{"compound": "Nb4Ru", "space_group": "Fmmm", "method": "vdW-DF2", "calculated E_gap [eV]": 0.0}
{"compound": "ordered Sn0.25Si0.25Ge0.5", "space_group": "Pmm2", "system": "[100] axis strained uniaxially by -1.6%", "method": "HSE", "calculated E_gap [eV]": 0.0}
{"compound": "BrCl", "space_group": "Cmcm", "method": "HSE06+D3(BJ)", "remark": "doubtful: it relaxed to a cell whose proportions differ from the given one's by over 8%", "calculated E_gap [eV]": 3.1}
{"compound": "Sn1 Te6 Ti1 Zr1", "space_group": "P3m1", "method": "HSE06+D3(BJ)", "calculated E_gap [eV]": 0.0}
{"compound": "Ge1 Sc2", "space_group": "P6_3/mmc", "method": "HSE12+SOC", "calculated E_gap [eV]": 0.0}
{"compound": "Al4Te4BrClI2", "space_group": "P1", "method": "evGW0@PBEsol", "calculated E_gap [eV]": 3.3}
{"compound": "Al1 Ba1 Mg1 Sn2", "space_group": "I-4m2", "method": "DFT-LDA", "calculated E_gap [eV]": 0.0}
{"compound": "ordered Mg0.8Hg0.2S0.4Se0.6", "space_group": "R3m", "system": "under +3.6% shear between [11-20] and [0001]", "method": "HSE", "calculated E_gap [eV]": 1.7}
{"compound": "Ir1 Pd1 Zr6", "space_group": "I4/mmm", "method": "HSE", "calculated E_gap [eV]": 0.0}
{"compound": "ordered Cd0.2Zn0.8O", "space_group": "I-4m2", "method": "GW (G0W0 from HSE06)", "calculated E_gap [eV]": 2.3}
{"compound": "ordered Ba0.5Sr1.5AuO2I", "space_group": "Cm", "method": "HSE", "calculated E_gap [eV]": 3.6}
{"compound": "Cs4TlI3Cl2", "space_group": "P1", "method": "HISS+SOC", "calculated E_gap [eV]": 4.5}
{"compound": "NbO2F", "space_group": "Imma", "measured": "NbO2F (alloy, Pm-3m): band gap 3.2 eV", "method": "r2SCAN+SOC", "calculated E_gap [eV]": 2.4}
{"compound": "Cu2 Na1", "space_group": "Fd-3m", "method": "WC", "calculated E_gap [eV]": 0.0}
{"compound": "hcp Al", "system": "[0001] axis strained uniaxially by +0.8%", "measured": "unstrained Al (Fm-3m): band gap 0 eV (a metal, no gap)", "method": "HISS", "calculated E_gap [eV]": 0.0}
{"compound": "graphite (C)", "space_group": "P63/mmc", "system": "+1% uniaxial strain along [1-100]", "measured": "unstrained C (graphite, P63/mmc): band gap 0.0 eV (0 K)", "method": "DFT-LDA", "calculated E_gap [eV]": 0.0}